Simulation summary

1. VCuI$_{2}$F (space group C2/m), at 6 GPa: GGA-PBEsol lattice constant a 7.730 Å, lattice constant b 7.170 Å, lattice constant c 7.488 Å, density 6.418 g/cm³, mean distance to the nearest neighbour 2.362 Å, shortest distance from V to its first shell of neighbours 1.932 Å
2. Ba2YTaO6 (space group Fm-3m): r²SCAN calculated smallest direct gap 3.976 eV; vs experiment: band gap 4.6 eV (powder, diffuse reflectance)
3. Ni$_{3}$O$_{4}$ (space group Fd$\bar{3}$m), (001) in-plane biaxial strain of +3%: PET-OMat-S (machine-learned potential) (remark: without LO-TO splitting) highest zone-center phonon frequency 579 cm-1
4. Na$_{2}$Be$_{2}$O$_{3}$ (space group P2$_{1}$/c), shear strain of +2.25% between the [001] and [010] directions: r²SCAN (remark: without LO-TO splitting) highest zone-center phonon frequency 842 cm-1
5. ScAsGa4Al2N8 (space group I-4m2): GGA-PBEsol calculated band gap 0.00 eV
6. Ba2ZrTiO6 (space group P4mm), +1% biaxial strain in the (001) plane: GGA-PBE energy relative to the unstrained cell 2.514 meV/atom, mean in-plane stress, positive in tension 2.854 GPa
7. Ta2Mo2S7Se (space group P3m1): GGA-PBE calculated band gap 0.00 eV
8. MgHgSbBr (space group R3m): GGA-PBEsol density 5.122 g/cm³, mean distance to the nearest neighbour 2.657 Å, lattice constant a 4.750 Å, lattice constant c 21.23 Å, mean distance from the Sb site to its 4 nearest neighbours 2.741 Å
9. layered perovskite Sr2MoO4 (space group I4/mmm), at 2 GPa: PET-OMAD-S (machine-learned potential) volume 13.6 Å³/atom
10. Ir3Co5Si8 (space group Cm): optB88-vdW density of states within about 0.4 eV of the Fermi level 0.446 states/eV per atom, spin polarisation near the Fermi level -3.23 %, largest spin moment on one atom 0.383 μB
11. CuPt-ordered GaAs$_{0.5}$Sb$_{0.5}$, (0001) in-plane biaxial strain of -1.5%: r²SCAN lattice constant a 4.115 Å, lattice constant c 20.62 Å, density 5.535 g/cm³, mean distance to the nearest neighbour 2.494 Å, shortest distance from Ga to its first shell of neighbours 2.450 Å, longest distance from Ga to its first shell of neighbours 2.653 Å
12. InB$_{3}$P$_{4}$ (space group Amm2): DFT-LDA density of states within about 0.4 eV of the Fermi level 0.100 states/eV per atom
13. WSnS$_{4}$ (space group P3m1): optB88-vdW density of states within about 0.2 eV of the Fermi level 0.258 states/eV per atom
14. ordered Mg$_{0.5}$Cd$_{0.5}$Te (space group R3m), (0001) in-plane biaxial strain of +1.5%: GGA-PBEsol hole mass (harmonic mean over directions) 0.282 m_e, energy relative to the unstrained cell 2.993 meV/atom, mean in-plane stress, positive in tension 0.993 GPa
15. In$_{6}$Se$_{7}$ (space group P2$_{1}$/m), +2% axial strain along [100] at fixed cross-section: PET-OMAD-S (machine-learned potential) energy relative to the unstrained cell 1.960 meV/atom, uniaxial stress, positive in tension 1.201 GPa
16. NbWSi$_{4}$ (space group P2$_{1}$/m), (001) in-plane biaxial strain of +1.2%: MACE-MPA-0 (machine-learned potential) volume 14.2 Å³/atom